According to r2SCAN, Ag2CdSiS2Se2 in No. 42 has a volume of 23.9 Å³ per atom.

At the PET-OMAD-S (machine-learned potential) level, ZrTaAg in P4/nmm shows an elastic tensor component C44 of 59.43 GPa, a Poisson's ratio (Voigt–Reuss–Hill average) of 0.340, a v_L (polycrystal) of 4.096 km s⁻¹, a transverse wave speed c_T in a polycrystalline solid of 2.016 km s⁻¹ and a Debye characteristic temperature from elastic data of 254.1 K.

At the PBEsol level, Ba2MgS2I2 in No. 139 shows an elastic tensor component C13 of 17.94 GPa, an elastic tensor component C33 of 54.46 GPa, an elastic tensor component C44 of 13.82 GPa, a Poisson's ratio (Voigt–Reuss–Hill average) of 0.266, a v_L (polycrystal) of 3.621 km s⁻¹ and a transverse wave speed c_T in a polycrystalline solid of 2.046 km s⁻¹.

At the PBEsol+DMFT level, V2Pt3Zn in No. 123 shows a maximum dynamically screened moment of a d shell in the paramagnetic state of 0.405 μB, a max. instantaneous d moment of 1.954 μB and a quasiparticle mass enhancement of 1.369.

At the TPSS level, ZrCuAl in No. 194 shows a calculated E_g of 0.00 eV.

At the HSEsol level, ordered LiSnBr0.5Cl2.5 in No. 1 shows a calculated lowest direct band-gap energy E_dir of 4.310 eV, a directionally averaged hole effective mass (harmonic mean) of 2.429 m₀, a Voigt–Reuss–Hill shear modulus of 6.68 GPa, a Hill-averaged Young's modulus of 17.32 GPa, a Poisson's ratio (Voigt–Reuss–Hill average) of 0.295 and a v_L (polycrystal) of 2.615 km s⁻¹.

According to PBEsol, CdV4GaC2 in No. 187 has a compression modulus of 174 GPa.

At the PET-MAD-S 1.6 (machine-learned potential) level, In4B2As3Sb3 in P3m1 shows a compression modulus of 53 GPa.

At the PBEsol level, wurtzite SiGe in P63mc shows a lowest q = 0 optical phonon frequency ν_opt (minus sign if imaginary) of 66.06 1/cm.

At the r2SCAN level, InSeS in No. 14 (remark: without LO-TO splitting) shows a maximum zone-center phonon frequency (no LO-TO splitting) of 342 1/cm.

At the LDA level, AcF2I in No. 164 (ε_[1-100] = -1.6%, uniaxial) shows a calculated lowest direct band-gap energy E_dir of 4.115 eV.

At the HSE06 level, Ga2AlN3 in P3m1 shows a calculated E_g of 3.64 eV. As measured, Ga2AlN3 (alloy, P63mc) has a band gap of 4.09 eV (film, photoluminescence peak).

At the mBJ level, NaCa2AsO in No. 123 shows an effective mass of electrons of 0.33 m₀.

According to PBEsol, MgSc2O4 in No. 63 has a low-frequency dielectric constant of 64.1.

According to PBEsol+DMFT, MnFeZn4 in P4/mmm (-0.8% uniaxial strain along [100]) has a calculated E_g of 0.00 eV.

At the SevenNet-0 (machine-learned potential) level, ZrTa2Ti3 in P4/mmm (remark: doubtful: it relaxed to a cell whose proportions differ from the given one's by over 8%) shows a compression modulus of 124 GPa.